tetragonal Ca$_7$Li$_{10}$Rb$_2$B$_{48}$F$_{12}$ in P4/mmm, tetragonal by HSE06 hybrid DFT -> calculated E$_g$^dir 0.40 eV
orthorhombic SrI$_2$ in Pbca, orthorhombic by HSE06 hybrid DFT -> calculated E$_g$^dir 4.94 eV
monoclinic BaTe$_2$F$_{10}$ in C2/c, monoclinic by HSE06+D3 -> calculated E$_g$^dir 6.83 eV, density 4.93 g cm⁻³, energy above the convex hull of competing phases -30 meV/atom
zircon-type ZrSiO$_4$ by HSE06 hybrid DFT -> calculated E$_g$^dir 6.73 eV, calculated band gap with SOC 6.45 eV [experiment: band gap = 7.1 eV (estimate from synchrotron-excited luminescence spectra)]
orthorhombic RuBiO$_4$ in Cmcm, orthorhombic by HSE06 hybrid DFT -> calculated E$_g$^dir 2.11 eV, density 8.05 g cm⁻³, energy above the convex hull of competing phases 29 meV/atom
monoclinic Li$_{15}$Mn$_4$O$_{13}$P$_7$ in P2, monoclinic by HSE06 hybrid DFT -> calculated E$_g$^dir 2.27 eV, density 2.58 g cm⁻³, energy above the convex hull of competing phases 57 meV/atom
tetragonal MnCdGeO$_4$ in P4$_1$22, tetragonal by r²SCAN+U+rVV10 -> calculated E$_g$^dir 0.76 eV
monoclinic ReCr$_2$O$_5$ in C2/c, monoclinic by r²SCANh -> calculated E$_g$^dir 2.38 eV, density 7.37 g cm⁻³